Computed values

Crystal  Space group  Theory  Volume after relaxation with a machine learning potential [Å³/atom]  ML-potential energy of formation for structures optimised with the same potential [eV/atom]  ML-potential decomposition energy (negative if stable, all structures relaxed with the same potential) [meV/atom]  expt.
monoclinic F1 O4 P1 Sn2  P21/c  the learned potential PET-MAD, at its own relaxed structure and not DFT's  16.34  -2.004  67  -
trigonal Co3 N5 W1  P-3  the learned potential PET-OMATPES, at its own relaxed structure and not DFT's  17.87  0.010  154  -
monoclinic Al4 La1 Si3  P21/c  the learned potential PET-MAD, at its own relaxed structure and not DFT's  20.16  -0.213  80  -
SrTeO3  P21/m  the learned potential PET-MAD, at its own relaxed structure and not DFT's  16.58  -2.059  27  SrTeO3 (C2): volume = 17.89 Å³/atom (295 K, diffraction)
Ba2NiAs2  Pnma  the learned potential PET-OMATPES, at its own relaxed structure and not DFT's  29.47  -1.035  79  -
trigonal Nb1 O2 Sr1  P-3m1  the learned potential PET-MAD, at its own relaxed structure and not DFT's  15.87  -2.183  518  -
monoclinic Ga7 O6 Ta3  C2/m  the learned potential PET-MAD, at its own relaxed structure and not DFT's  16.50  -1.495  164  -
monoclinic C3 Sr2  C2/m  the learned potential PET-MAD, at its own relaxed structure and not DFT's  17.23  -0.174  11  -